## BiNbO4 (P2/c)
GGA-PBE results
static dielectric constant: 70.3
measured: BiNbO4 (phase not stated): static permittivity 43 (ceramic, at microwave frequency, Nb may be partly substituted by V)

## HfAsTe (Immm, no. 71), wavelength: 633, thickness: 10
r2SCAN+D4 results
chroma C*: 4
share of sunlight that a flat surface absorbs: 52 %
share of daylight that a film 10 nm thick passes: 35 %
width of the hyperbolic range of photon energy: 0.00 eV

## AuCs<sub>3</sub>I<sub>2</sub> (P-3m1, no. 164)
r²SCAN results
formation energy: -1.28 eV/atom

## Li2NiGe (F-43m)
GGA-PBEsol results
magnetic moment: 0.00 μB/atom

## MoNaO<sub>3</sub>F (P2<sub>1</sub>/m, no. 11)
an optimally tuned hybrid (PBE-based, with a spin-orbit correction) results
computed excess of the least direct gap over the band gap, by the optimally tuned hybrid: 0.05 eV

## SbSeS (P3m1, no. 156)
r²SCAN results
volume: 26.2 Å³/atom

## LiYF<sub>4</sub> (yttrium lithium fluoride) (P4/nbm, no. 125)
r²SCAN results
density: 4.06 g/cm³
energy above competing phases: 17 meV/atom
cohesive energy: 5.58 eV/atom
measured: LiYF4 (scheelite, I41/a): density 3.99 g/cm³

## Ca<sub>4</sub>NaB<sub>3</sub>O<sub>9</sub> (Ama2, no. 40)
a learned potential, harmonic, on a structure that the potential relaxed and DFT didn't results
lowest optical phonon at Γ (negative if imaginary) by a learned potential: -84 cm⁻¹
highest phonon at Γ without the LO shift by a learned potential: 1336 cm⁻¹
lowest phonon among the waves that double the cell (negative if imaginary) by a learned potential: -96 cm⁻¹
most imaginary phonon (negative, or 0 if there is none) by a learned potential: -96 cm⁻¹
top of the phonon spectrum by a learned potential: 1402 cm⁻¹

## Y<sub>2</sub>SiI (R-3m, no. 166)
GGA-PBEsol results
resistivity at 300 K: 30.2 μΩ cm

## TlMg2SbTe4 (R-3m)
r2SCAN+rVV10 results
magnetic moment: 0.00 μB/atom

## Au<sub>2</sub>BaS<sub>8</sub>O<sub>28</sub> (P-1, no. 2)
r2SCAN+rVV10 results
formation energy: -1.29 eV/atom

## In6S7 (P21/m)
r²SCAN results
formation energy: -0.71 eV/atom

## CdYRbSe<sub>3</sub> (Cmcm, no. 63)
r²SCAN results
density: 4.76 g/cm³
energy above competing phases: 24 meV/atom
cohesive energy: 3.84 eV/atom

## PbHfO3 (Pbam)
r²SCAN results
electron effective mass: 0.37 m_e

## Bi<sub>2</sub>SrSb (P4/mmm, no. 123), wavelength: 633, thickness: 10
GGA-PBEsol results
least plasma energy over polarisations: 6.57 eV
reflectance at 633 nm: 79 %
plasmonic quality −ε1/ε2 at 633 nm: 1.32
lightness L*: 90
redness a*: 1
yellowness b*: 3

## ZnCd<sub>3</sub>Mg<sub>2</sub>Sc<sub>2</sub> (P-4m2, no. 115)
r²SCAN results
phonon-limited resistivity at 300 K along the best direction in r2SCAN: 11.22 μΩ cm
ratio of the highest to the lowest resistivity by direction in r2SCAN: 1.1
phonon-limited resistivity at 77 K by Ziman's formula in r2SCAN: 2.10 μΩ cm
rise of the phonon-limited resistivity with temperature at 300 K in r2SCAN: 0.356 % per K
Drude lifetime of the electrons at 300 K: 17.4 fs
plasma energy in r2SCAN: 4.85 eV

## LiSr2ReO6 (R-3)
r2SCAN with independent particles and HSE06's gap, at long wavelengths results
long-wave birefringence by independent particles: 0.005
long-wave refractive index by independent particles: 2.22

## ZnRb<sub>2</sub>O<sub>2</sub> (Cmcm, no. 63), gap: HSE06, wavelength: 589, thickness: 500
r2SCAN with independent particles and HSE06's gap, at 589 nm results
refractive index at 589 nm, if that lies below the direct gap: 1.85
birefringence at 589 nm, if that lies below the direct gap: 0.182

## SrPbBr2F2 (P4mm), gap: HSE06
the Bethe-Salpeter equation (on r2SCAN's bands) results
binding energy of the lowest singlet exciton by the Bethe-Salpeter equation: 0.369 eV
height of the first bright exciton above the lowest singlet: 0.000 meV
separation of the lowest singlet from the first that isn't dark: 0.000 meV
total oscillator strength of the first bright exciton: 0.61 per nm³
best-polarised oscillator strength of the first bright exciton: 1.8 per nm³
height of the lowest singlet exciton above the lowest triplet: 92.1 meV

## Ta<sub>2</sub>SrCs<sub>2</sub>O<sub>7</sub> (C2/c, no. 15)
HSE results
computed least direct gap: 5.67 eV

## SnAlF<sub>5</sub> (Immm, no. 71)
r²SCAN results
electronic permittivity: 2.50
lowest optical vibration at Γ: -32 cm⁻¹
highest vibration at Γ, with the longitudinal shift: 757 cm⁻¹

## AlCu<sub>2</sub> (I4/mmm, no. 139)
r²SCAN results
magnetic moment: 0.00 μB/atom

## Ga (gallium) (Cmcm, no. 63)
r²SCAN results
volume: 18.1 Å³/atom
measured: volume 18.68 Å³/atom (257 K, diffraction)

## CuBa<sub>3</sub>Li<sub>2</sub>As<sub>3</sub> (P-6m2, no. 187)
GGA-PBE results
electron effective mass: 0.13 m_e